formula  symmetry  system  theory  remark  result  experiment
ZrTiSe2Te2  -  I(Se) (next to 2 Ti and 1 Zr) in a sheet, with 25% iodine  DFT (PBEsol)  doubtful  work function φ 4.72 eV  -
L10 PdAu  -  -  r2SCAN meta-GGA  -  Fermi-surface average of v_F 5.838 10⁵ m/s  -
TaMoN2  P-3m1  -  PET-OMat-S (machine-learned potential)  -  bulk modulus 341 GPa  -
Ga5P3NAs  Cm  -  PET-MAD-S 1.6 (machine-learned potential)  -  bulk modulus 87 GPa  -
B11 TiAg  P4/nmm  In substituting for Ag, 25% In  LAK  -  D(E) averaged from about 0.4 eV below to about 0.4 eV above E_F 0.572 states/eV per atom  -
ruthenium diboride (RuB2)  Pmmn  v(B)^0, 24-atom simulation cell  revTPSS  -  D(E) averaged from about 0.4 eV below to about 0.4 eV above E_F 0.212 states/eV per atom  -
Mg2SnS3  Immm  (010) surface, film thickness 8.2 Å  r2SCAN meta-GGA  -  theoretical E_g^dir 1.414 eV  -
SnSi2Ge3  P3m1  Al(Sn) (site 1 of 2), substituted fraction x = 1/8  r2SCAN meta-GGA  -  cell length a 4.021 Å; lattice parameter c 20.10 Å; mean dopant–neighbour distance over the 4 closest atoms 2.443 Å; atomic volume change ΔΩ/Ω_0 -1.044 %  -
diamond cubic Si  Fd-3m  (001) surface, 8.2 Å film, hydrogen-capped  DFT (PBEsol)  -  theoretical E_g^dir 1.383 eV  Si (Fd-3m): smallest direct gap = 3.35 eV (298 K, unstrained, E0' transition at zone centre)
Ga3Al2As3Sb2  I-4m2  (100) surface, film thickness 8.4 Å  DFT-LDA  -  valence band maximum below the vacuum level 4.88 eV  -
HfMoS4  P-6m2  v(Mo)^0, 24-atom simulation cell  PBE+D3(BJ)  -  D(E) averaged from about 0.4 eV below to about 0.4 eV above E_F 0.356 states/eV per atom  -
GeSb2STe3  R3m  -  LAK  -  theoretical electronic band gap 0.00 eV  -
Bi3SbTe6  Cm  sheet, 3 layers thick  r2SCAN+D4  doubtful  CBM depth below vacuum 4.47 eV  -
lanthanum dititanate (La2Ti2O7)  Cmc2_1  N(O) (site 2 of 7), with 7.14% nitrogen  DFT (PBEsol)  -  cell length a 3.929 Å; lattice constant b 25.48 Å; lattice parameter c 5.499 Å; mean dopant–nearest-neighbour distance 1.917 Å; atomic volume change ΔΩ/Ω_0 0.618 %  -
hcp Ni  P63/mmc  (0001) surface, 6.1 Å film  MEAM (force field)  -  E_surf 1.60 J/m2  Ni (Fm-3m): mean surface energy = 2.28 J/m² (crystal-vapor)
VCrBr5Cl  -  sheet  DFT (PBEsol)  -  largest atomic spin magnetic moment 2.913 μ_B  -
Rb2Pb2Cl3IBr2  Pmm2  -  DFT (PBEsol)  -  mass density 4.148 g/cm^3; mean NN distance 3.017 Å; cell length a 5.561 Å; lattice constant b 6.083 Å; lattice parameter c 11.58 Å; avg. distance from Rb to its 10 NNs 3.985 Å  -
InAlAsSb  Pmm2  -  PET-OMAD-S (machine-learned potential)  -  G_VRH 24.86 GPa; Young's modulus E in the Hill approximation 64.32 GPa  -
PtCu2  P-3m1  (11-20) surface, film thickness 6.7 Å  DFT (PBE)  -  mean NN distance 2.520 Å; extent of the slab's atomic coordinates along the surface normal 5.274 Å; closest atom–atom distance 2.463 Å  -
HfTaSi  Pnma  -  DFT (PBEsol)  -  volume per atom 17.2 Å3/atom  -
Pt4Pd  C2/m  -  r2SCAN meta-GGA  doubtful  D(E) averaged from about 0.4 eV below to about 0.4 eV above E_F 1.504 states/eV per atom  -
Ga3NPAs  P3m1  Si(P), substituted fraction x = 1/4  AM05  doubtful: it includes the strain energy of another functional's geometry  energy of substitution 1.63 eV  -
zinc-blende SiSn  -  v(Sn)^0, 32-atom simulation cell, Sn-rich chemical potentials  PET-OMat-S (machine-learned potential)  -  defect formation energy 3.19 eV  -
3C-SiC  F-43m  In substituting for Si, 1 in 27  HSE06 hybrid DFT  -  theoretical widest gap in the density of states around E_F 1.661 eV; theoretical energy gap between occupied and unoccupied states 0.000 eV; largest atomic spin magnetic moment 0.096 μ_B  undoped SiC (cubic 3C zincblende, F-43m): band gap = 2.4 eV
B2 iron rhodium  Pm-3m  (110) surface, film thickness 10.6 Å  DFT (PBEsol)  -  D(E) averaged from about 0.2 eV below to about 0.2 eV above E_F 0.867 states/eV per atom; spin polarization around the Fermi energy -64.57 %; largest atomic spin magnetic moment 3.180 μ_B  -
InTe  R3m  -  PBE+D3  doubtful: the gap is so narrow that the bands may be inverted  harmonic mean of the directional hole effective masses 0.070 m₀  InTe (tetragonal, I4/mcm): hole mass = 0.26 m_e
AuMn  Pm-3m  Mn(Au)^0, 32-atom simulation cell  DFT (PBEsol)  -  avg. 1NN radial relaxation around the defect (+ outward, − inward) -0.011 Å; displacement d_max of the most displaced host atom 0.053 Å  -
beryllium dibromide  C2/c  Ag on the Be site, 1 in 10  PBE+D3(BJ)  -  energy of substitution 3.09 eV  -
In3GaSe4  P3m1  Si substituting for In (site 3 of 3), 16.7% Si  r2SCAN+rVV10  -  theoretical energy gap between occupied and unoccupied states 0.000 eV  -
AgAlTe2  P3m1  (11-20) surface, 8.8 Å film  DFT (PBEsol)  -  E_surf 0.11 J/m2  -
pyrite-type platinum diantimonide  Pa-3  Ga(Pt), substituted fraction x = 1/8  r2SCAN meta-GGA  -  D(E) averaged from about 0.4 eV below to about 0.4 eV above E_F 0.273 states/eV per atom  -
K5Ba2Sb3  I4/mmm  (100) surface, film thickness 8.7 Å  PET-MAD-S 1.6 (machine-learned potential)  -  E_surf 0.37 J/m2  -